DFT results

HSE06@PBE run on GaAlO3 [R3] finished: computed band gap = 5.29 eV; vs experiment: GaAlO3 (alloy, R-3c): band gap 6.45 eV (film, XPS energy-loss onset)
DFT (PBE) run on Ga4PAs3 [Amm2] finished: hole mass (harmonic mean over directions) = 0.076 m_e
DFT (PBEsol) run on CdPbSeTe [P3m1] (remark: doubtful) finished: mean electron effective mass = 0.34 m_e
DFT-LDA run on GeSe [Cmcm] finished: volume = 21.3 Å³/atom; vs experiment: GeSe (Pnma): volume 22.91 Å³/atom (diffraction)
DFT (PBEsol) run on CuGaSSe [P3m1], +1.5% uniaxial strain along [0001] finished: density of states within about 0.2 eV of the Fermi level = 0.249 states/eV per atom, mean Fermi velocity = 2.369 10⁵ m/s, energy relative to the unstrained cell = 1.572 meV/atom, uniaxial stress, positive in tension = 1.716 GPa
DFT (PBEsol) run on Ta2VN3 [P-62m] finished: lattice constant a = 5.084 Å, lattice constant c = 2.866 Å, density = 11.78 g/cm³, mean distance to the nearest neighbour = 1.993 Å
HSE06+D3(BJ)-ATM run on NaMgPO3 [Cmcm] finished: computed band gap = 0.00 eV
r2SCAN meta-GGA run on AuInSn [Amm2], +2% uniaxial strain along [001] finished: lattice constant a = 4.665 Å, lattice constant b = 9.254 Å, lattice constant c = 13.66 Å, density = 9.697 g/cm³, mean distance to the nearest neighbour = 2.859 Å, shortest distance from Au to its first shell of neighbours = 2.844 Å
DFT (PBE) run on PdRuFe4 [Cmme] finished: longest distance from Pd to its first shell of neighbours = 3.066 Å
SevenNet-0 (machine-learned potential) run on Pb2TiZrO6 [P4/mmm] finished: formation energy = -2.36 eV/atom
DFT (PBE) run on Ni2AsSb [P-6m2] finished: volume = 16.1 Å³/atom
DFT (PBE) run on InGaAlAs3 [P3m1] (remark: doubtful: the gap is so narrow that the bands may be inverted) finished: hole mass (harmonic mean over directions) = 0.076 m_e
DFT (PBE) run on NbAg7 [Im-3m] finished: formation energy = 0.36 eV/atom
DFT (PBE) run on TiVC2 [P4/mmm] finished: density of states within about 0.2 eV of the Fermi level = 0.437 states/eV per atom, mean Fermi velocity = 4.211 10⁵ m/s, shear modulus (Hill average) = 199.8 GPa, Young's modulus (Hill average) = 482.8 GPa, elastic constant C11 = 531.5 GPa, elastic constant C12 = 166.4 GPa
DFT (PBEsol) run on TiTaW2Co12 [Amm2], +0.75% biaxial strain in the (001) plane finished: lattice constant a = 5.061 Å, lattice constant b = 7.154 Å, lattice constant c = 9.999 Å, density = 11.96 g/cm³, mean distance to the nearest neighbour = 2.487 Å, shortest distance from Ti to its first shell of neighbours = 2.494 Å
GLLB-SC run on SnPtS4, sheet, +3% uniaxial strain along a shortest lattice vector, other dimensions held finished: computed smallest direct gap = 2.552 eV
PBE0@PBE run on GaAlN2 [Cm] finished: computed band gap = 4.57 eV
PET-MAD-S 1.6 (machine-learned potential) run on Li4AgI5 [I4/mmm] finished: elastic constant C44 = 15.93 GPa
optB88-vdW run on HfSiN2O [Cc] (remark: doubtful) finished: hole mass (harmonic mean over directions) = 1.797 m_e
DFT (PBE) run on Ru, at 7.5 GPa finished: volume = 13.4 Å³/atom; vs experiment: Ru (P63/mmc) at ambient pressure: volume 13.57 Å³/atom (diffraction)
DFT-LDA run on CoNi3Si8 [R-3m], +1% uniaxial strain along [100] finished: density of states within about 0.4 eV of the Fermi level = 0.213 states/eV per atom, energy relative to the unstrained cell = 0.598 meV/atom, uniaxial stress, positive in tension = 1.800 GPa
GW (G0W0@PBE) run on hexagonal La2O3 [P-3m1], -0.8% biaxial strain in the (0001) plane finished: computed band gap = 5.75 eV; vs experiment: unstrained La2O3 (P-3m1): band gap 6.0 eV (indirect, approximate)
Stillinger-Weber (force field) run on WTe2, two-dimensional crystal, +1.5% biaxial strain in its plane finished: energy relative to the unstrained cell = 5.207 meV/atom, mean in-plane stress, positive in tension = 1.465 N/m
DFT-LDA run on Sn3TeSe5 [P31m] finished: computed smallest direct gap = 0.529 eV
DFT (PBE) run on ScInN2 [P3m1] finished: lattice constant a = 3.565 Å, lattice constant c = 5.558 Å, density = 5.097 g/cm³, mean distance to the nearest neighbour = 2.132 Å, shortest distance from Sc to its first shell of neighbours = 2.111 Å, longest distance from Sc to its first shell of neighbours = 2.128 Å
SevenNet-l3i5 (machine-learned potential) run on gray tin (Sn) finished: Vickers hardness (empirical estimate) = 0.900 GPa, longitudinal speed of sound in a polycrystal = 2.548 km/s, transverse speed of sound in a polycrystal = 1.055 km/s, elastic Debye temperature = 106.9 K; vs experiment: Debye temperature 210 K (gray); Sn (I41/amd): longitudinal speed of sound 3380 m/s, or 3.38 km/s (293 K), transverse speed of sound 1740 m/s, or 1.74 km/s; Sn (body-centred tetragonal, I41/amd): Knoop hardness 0.069 GPa
DFT-LDA run on YZrCl2, two-dimensional crystal, +3.6% biaxial strain in its plane finished: density of states within about 0.2 eV of the Fermi level = 0.971 states/eV per atom
rev-vdW-DF2 run on Pb2SiC [Pmm2], -2.4% uniaxial strain along [001] finished: density of states within about 0.2 eV of the Fermi level = 0.351 states/eV per atom, mean Fermi velocity = 8.757 10⁵ m/s, uniaxial stress, positive in tension = -0.883 GPa
rVV10 run on Pt3S4Se2 [P-3m1], -1.5% biaxial strain in the (0001) plane finished: strain normal to the (0001) plane = 2.771 %
r2SCAN meta-GGA run on Ba2ZrFeO6 [Fm-3m] finished: net magnetic moment = 0.40 μB/atom
DFT (PBEsol) run on Ta3CN2 [Imm2], +2% biaxial strain in the (001) plane finished: lattice constant a = 5.936 Å, lattice constant b = 9.188 Å, lattice constant c = 5.186 Å, density = 13.69 g/cm³, mean distance to the nearest neighbour = 2.094 Å, shortest distance from C to its first shell of neighbours = 2.083 Å
TPSS run on WSeTe [P-6m2] (remark: doubtful: it includes the strain energy of another functional's geometry) finished: formation energy = -0.26 eV/atom